PET-MAD-S 1.6 (machine-learned potential) gives Ba4P2O (space group Cmce) ((001)-plane biaxial strain: +0.5%) a volume of 32.0 Å³/atom. PBEsol+SOC predicts that SbRh3 (space group Pm-3m) has a density of states within about 0.2 eV of the Fermi level of 0.622 states/eV per atom and a mean Fermi velocity of 3.061 10⁵ m/s. In the lab, unstrained Ti3Cu4 (I4/mmm) shows an ordered moment of 0.17 μB (single crystal, for Ti, 5 K, single-crystal neutron diffraction). HSE06 predicts that Ti3Cu4 (space group I4/mmm) ((001)-plane biaxial strain: +2%) has a density of states within about 0.2 eV of the Fermi level of 0.310 states/eV per atom, a spin polarisation near the Fermi level of -7.25 %, a largest spin moment on one atom of 0.543 μB, an energy relative to the unstrained cell of 7.389 meV/atom and a mean in-plane stress, positive in tension of 4.005 GPa. PBEsol gives Mg2Zn4S5Te (space group P3) a mean electronic relative permittivity of 5.824, a long-wavelength refractive index (mean over directions) of 2.413 and a birefringence (extraordinary less ordinary index) of -0.008. r2SCAN+D3(BJ) predicts that LaAl2C2 (space group P-3m1) has a theoretical band gap of 0.00 eV. r2SCAN predicts that HfRuTe (space group F-43m) (remark: doubtful: two programs disagree under PBEsol) has a volume of 20.4 Å³/atom. MACE-MPA-0 (machine-learned potential) gives W3Mo6MnCr2 (space group Imm2) a volume of 14.8 Å³/atom. MACE-MPA-0 (machine-learned potential) gives Mn2FeNi9 (space group P-3m1) a bulk modulus of 201 GPa. SevenNet-0 (machine-learned potential) predicts that WMoRuPt (space group Ama2) has a shear modulus (Hill average) of 61.69 GPa, a Young's modulus (Hill average) of 172.6 GPa, a Poisson's ratio (Hill average) of 0.399, a longitudinal speed of sound in a polycrystal of 4.873 km/s, a transverse speed of sound in a polycrystal of 2.001 km/s and an elastic Debye temperature of 270.3 K. r2SCAN gives Ta3W3Li4 (space group Amm2) (remark: doubtful: the cell and its end members may not have kept one structure) an energy of mixing from Ta3Li2 and W3Li2 in the I4/mmm structure of 40.44 meV/atom. PBEsol gives BaClBr (space group P4/nmm) a lowest optical phonon at the zone centre (negative if imaginary) of 58.58 cm⁻¹, a mean lattice thermal conductivity at 300 K of 1.948 W/(m K), a lattice thermal conductivity across the c axis at 300 K of 2.051 W/(m K), a lattice thermal conductivity along the c axis at 300 K of 1.743 W/(m K) and a mean lattice thermal conductivity at 300 K with a single isotope of each element of 1.956 W/(m K). PBEsol+DMFT predicts that Zr2RhAu (space group P4/mmm) has a largest lasting moment of a d shell in the paramagnet of 0.080 μB, a largest instantaneous moment of a d shell of 1.219 μB and a mass enhancement of the quasiparticles of 1.034. r2SCAN predicts that GaAlS3 (space group Cc) has an elastic Debye temperature of 350.9 K. In experiments on Sn (Fd-3m), the band gap is 0.0 eV (α, 300 K). MVS gives α-Sn (space group Fd-3m) a theoretical smallest direct gap of 1.173 eV. MS-PBEl gives Ta2Li (space group P21/m) (under 20 GPa pressure) a volume of 14.7 Å³/atom. r2SCAN gives HfNbSi (space group Ima2) an electron-phonon coupling constant λ of 0.383 and an electrons' mean free path at 300 K of 5.180 nm. HSE06 predicts that titanite-type CaAlSiO4F has a theoretical band gap of 7.28 eV. GFN1-xTB (tight binding) gives Ge5Si3 (space group Pm) ((001)-plane biaxial strain: +1.2%) (remark: without LO-TO splitting) a top optical phonon of 323 cm-1. PBEsol predicts that In2GaP2As (space group Cm) has an energy of formation of -0.25 eV/atom. PET-OMat-S (machine-learned potential) predicts that Hf2Ge (space group I4/mcm) ((001)-plane biaxial strain: -1%) has a lowest optical phonon at the zone centre (negative if imaginary) of 90.77 cm⁻¹. PBEsol predicts that InAl3N2As2 (space group P3m1) (+1% biaxial (11-20) strain at constant perpendicular cell length) has a theoretical band gap of 0.00 eV. SevenNet-0+D3(BJ) (machine-learned potential) predicts that Hg7Se6Te (space group R3m) (under 1 GPa pressure) (remark: without LO-TO splitting) has a top optical phonon of 177 cm-1. PBEsol+DMFT predicts that MnZnO2 (space group P-4m2) has a theoretical band gap of 2.08 eV. r2SCAN+rVV10 predicts that LiTi2IO6 (space group R3) has a mean electron mass of 1.18 m_e.